First-principles data

compound & symmetry & method & result & experimental value \\
\hline
Hg₂Cd₃ZnS₆ & No. 1 & PET-OMat-S (machine-learned potential) & isotropic shear modulus μ (Hill approximation) 18.60 GPa; Hill-averaged Young's modulus 50.00 GPa; highest Γ-point phonon frequency of the simulation cell 289.6 cm-1; ΔE_mix vs. Cmc21 Cd₂HgS₃ and Cmc21 Zn₂HgS₃ 4.095 meV/atom; νH 0.344; speed of sound (longitudinal, polycrystalline) 3.790 km/s & - \\
LaLuO3 & P-6m2 & r2SCAN & isotropic shear modulus μ (Hill approximation) 38.04 GPa; Hill-averaged Young's modulus 102.5 GPa; elastic stiffness coefficient c11 146.4 GPa; elastic stiffness coefficient c12 99.78 GPa; elastic stiffness coefficient c13 50.81 GPa; elastic stiffness coefficient c33 343.8 GPa & - \\
K₂Mg₂AsBi & No. 99 & r2SCAN & isotropic shear modulus μ (Hill approximation) 17.06 GPa; Hill-averaged Young's modulus 41.84 GPa; elastic stiffness coefficient c11 61.69 GPa; elastic stiffness coefficient c12 7.47 GPa; elastic stiffness coefficient c13 13.90 GPa; elastic stiffness coefficient c33 38.70 GPa & - \\
Ge₂Si₇C & No. 44 & GAM & isotropic shear modulus μ (Hill approximation) 72.32 GPa; Hill-averaged Young's modulus 173.0 GPa; νH 0.196; HV (empirical estimate) 10.92 GPa & - \\
Al₃Ni₂Ru₂Ti & No. 38 & HSE06 & isotropic shear modulus μ (Hill approximation) 94.60 GPa; Hill-averaged Young's modulus 245.1 GPa; νH 0.295 & - \\
GaHf₆Sb₂ & No. 189 & MACE-MPA-0 (machine-learned potential) & isotropic shear modulus μ (Hill approximation) 52.40 GPa; Hill-averaged Young's modulus 137.5 GPa; elastic stiffness coefficient c11 190.2 GPa; elastic stiffness coefficient c12 98.22 GPa; elastic stiffness coefficient c13 96.96 GPa; elastic stiffness coefficient c33 142.7 GPa & - \\
Ga₂In₄Sr₃ & No. 12 & MACE-MPA-0 (machine-learned potential) & isotropic shear modulus μ (Hill approximation) 19.73 GPa; Hill-averaged Young's modulus 49.01 GPa; νH 0.242; speed of sound (longitudinal, polycrystalline) 3.267 km/s; polycrystalline shear wave velocity 1.907 km/s; Debye temperature from elastic constants 204.3 K & - \\
Ga₄Au₂Sr₃ & No. 12 & MACE-MPA-0 (machine-learned potential) & isotropic shear modulus μ (Hill approximation) 22.77 GPa; Hill-averaged Young's modulus 57.31 GPa; νH 0.258; speed of sound (longitudinal, polycrystalline) 3.177 km/s; polycrystalline shear wave velocity 1.814 km/s; Debye temperature from elastic constants 205.4 K & - \\
ZrSe₅ & No. 63 & SevenNet-l3i5+D3(BJ) (machine-learned potential) & isotropic shear modulus μ (Hill approximation) 7.67 GPa; Hill-averaged Young's modulus 21.06 GPa; νH 0.372 & - \\
GaPdLa & No. 187 & MACE-MPA-0 (machine-learned potential) & isotropic shear modulus μ (Hill approximation) 14.55 GPa; Hill-averaged Young's modulus 40.66 GPa; elastic stiffness coefficient c11 96.13 GPa; elastic stiffness coefficient c12 81.30 GPa; elastic stiffness coefficient c13 50.67 GPa; elastic stiffness coefficient c33 68.61 GPa & - \\
potassium iodide & No. 225 & LDA & isotropic shear modulus μ (Hill approximation) 7.36 GPa; Hill-averaged Young's modulus 19.15 GPa; elastic stiffness coefficient c11 40.40 GPa; elastic stiffness coefficient c12 3.85 GPa; elastic stiffness coefficient c44 3.57 GPa; νH 0.301 & shear modulus 6.21 GPa, Young's modulus 14 GPa, C11 27.6 GPa (NaCl structure, single crystal, 298 K, adiabatic, ultrasonic), C12 4.3 GPa (cubic, single crystal, 298 K), C44 3.69 GPa (rocksalt), Poisson's ratio 0.265 (298.15 K) \\
spinel titanium disulfide & - & MACE-MPA-0 (machine-learned potential) & isotropic shear modulus μ (Hill approximation) 24.22 GPa; Hill-averaged Young's modulus 61.33 GPa; elastic stiffness coefficient c11 61.68 GPa; elastic stiffness coefficient c12 34.69 GPa; elastic stiffness coefficient c44 35.83 GPa; νH 0.266 & - \\
Ir₂FeTi₃ & No. 123 & PET-OMat-S (machine-learned potential) & isotropic shear modulus μ (Hill approximation) 74.71 GPa; Hill-averaged Young's modulus 199.2 GPa; elastic stiffness coefficient c11 327.7 GPa; elastic stiffness coefficient c12 107.0 GPa; elastic stiffness coefficient c13 158.2 GPa; elastic stiffness coefficient c33 293.5 GPa & - \\
Ga6AsP4Sb & P1 & MACE-MPA-0 (machine-learned potential) & isotropic shear modulus μ (Hill approximation) 27.57 GPa; Hill-averaged Young's modulus 72.13 GPa; highest Γ-point phonon frequency of the simulation cell 358.7 cm-1; ΔE_mix vs. Cm Ga₆P₅Sb and Cm Ga₆As₅Sb 4.365 meV/atom; νH 0.308; HV (empirical estimate) 4.164 GPa & - \\
AgYCa₂Se₄ & No. 10 & HSE06 & isotropic shear modulus μ (Hill approximation) 28.68 GPa; Hill-averaged Young's modulus 73.61 GPa; νH 0.283; speed of sound (longitudinal, polycrystalline) 4.404 km/s; polycrystalline shear wave velocity 2.422 km/s; Debye temperature from elastic constants 274.3 K & - \\
CuY₂Te & No. 63 & PET-OMat-S (machine-learned potential) & isotropic shear modulus μ (Hill approximation) 25.31 GPa; Hill-averaged Young's modulus 66.78 GPa; νH 0.319; speed of sound (longitudinal, polycrystalline) 3.991 km/s; polycrystalline shear wave velocity 2.055 km/s; Debye temperature from elastic constants 232.6 K & - \\